compound & space group & system & theory & remark & result & measured \\
\hline
As2Te5 & No. 12 & +2% equibiaxial strain in (100) & rev-vdW-DF2 & - & density of states within about 0.2 eV of the Fermi level 0.207 states/eV per atom; energy relative to the unstrained cell 6.309 meV/atom; mean in-plane stress, positive in tension 1.583 GPa & - \\
NbMo2S3Se3 & No. 156 & - & r²SCAN+D3(BJ) & - & lattice constant a 3.289 Å; lattice constant c 18.75 Å; density 5.842 g/cm³; mean distance to the nearest neighbour 2.467 Å & - \\
NiFe2Se4 & No. 12 & - & r²SCAN & doubtful & density of states within about 0.2 eV of the Fermi level 0.591 states/eV per atom; spin polarisation near the Fermi level 14.19 %; largest spin moment on one atom 3.063 μB & - \\
Cu2HgSnSSe3 & No. 38 & - & r²SCAN & - & density 6.187 g/cm³; mean distance to the nearest neighbour 2.396 Å; lattice constant a 8.323 Å; lattice constant b 8.127 Å; lattice constant c 11.35 Å & - \\
ordered Cd0.5Zn0.5Se & No. 156 & - & PBEsol & - & calculated smallest direct gap 0.618 eV & Cd0.5Zn0.5Se (alloy, F-43m): band gap 2.1 eV (experimental value quoted from Adachi's 2009 compilation) \\
BaSrCdP2 & No. 36 & constrained to the BaSrZnP2 lattice & PBEsol & - & mean electron mass 0.37 electron masses & - \\
CdSnSeTe & - & isolated sheet, -1% in-plane biaxial strain & r²SCAN & doubtful & ionization potential 4.66 eV & - \\
Mn4Ni5 & No. 139 & - & r²SCAN & not the ground state; doubtful & volume 12.2 Å³ per atom & - \\
Mg2Pb5S5Se2 & No. 8 & - & PBEsol & - & hole mass (harmonic mean over directions) 0.254 m_e & - \\
ZrW3SSe7 & No. 8 & - & r²SCAN+rVV10 & - & volume 21.8 Å³ per atom & - \\
ScNbRuIn & P4mm & +1.6% uniaxial strain along [100] & HSE06 & - & density of states within about 0.2 eV of the Fermi level 0.493 states/eV per atom; mean Fermi velocity 4.331 10⁵ m/s & - \\
C6H2F4O2 & No. 14 & +2% equibiaxial strain in (010) & HSE06+D3(BJ) & - & lowest optical phonon at the zone centre (negative if imaginary) 33.84 cm⁻¹ & - \\